Computed values

Q: What does HSE06 give for Al₂SiO₅ (space group #58)?
A: The mean atomic volume is 10.7 Å³/atom.
When it is measured, the volume is 10.71 Å³/atom (295 K, diffraction).

Q: What does r2SCAN give for PdZrTe2 (space group P3m1)?
A: The mean atomic volume is 26.6 Å³/atom.

Q: What does r2SCAN give for Zr₄Ti₅N₁₀ (space group #2)?
A: The mean atomic volume is 11.0 Å³/atom.

Task: estimate the r2SCAN+rVV10 result for MgZnSi2P4 (space group I-4).
Answer: mean atomic volume 19.7 Å³/atom

Task: estimate the r2SCAN result for CaMnO3 (space group Pnma).
Answer: mean atomic volume 10.2 Å³/atom

Q: What does r2SCAN+rVV10 give for La8Ni2RuCu (space group Pm)?
A: The mean atomic volume is 27.0 Å³/atom.

Task: estimate the r2SCAN+rVV10 result for CdTe₃ (space group #164).
Answer: mean atomic volume 33.7 Å³/atom

Task: estimate the r2SCAN result for Ta₃Ru (space group #223).
Answer: mean atomic volume 16.9 Å³/atom

Task: estimate the PBE0 result for MgAl₂₈O₄₂ (space group #143).
Answer: mean atomic volume 8.8 Å³/atom

Q: What does r2SCANh give for Zn₁₆PdSn₁₅O₄₈ (space group #146)?
A: The mean atomic volume is 11.1 Å³/atom.

Task: estimate the r2SCAN+rVV10 result for B-Nb2O5 (space group C2/c).
Answer: mean atomic volume 11.9 Å³/atom
In experiments on Nb2O5 (C2/c), the volume is 11.91 Å³/atom (diffraction).

Task: estimate the r2SCAN result for PrRhS₃ (space group #62).
Answer: mean atomic volume 19.7 Å³/atom